formula, space group, lab value, method, volume [Å³/atom]
monoclinic Na2UHfSe4, P2/m, -, DFT (r2SCAN), 24.3
tetragonal TiRhPdIn, I-4m2, -, DFT (r2SCAN), 15.8
triclinic C10H19NO6, P1, "volume = 7.78 Å³/atom (120 K, diffraction)", r2SCAN+rVV10, 7.5
tetragonal Cs2CuMnBr6, P4/nmm, -, r2SCAN+U+rVV10, 30.0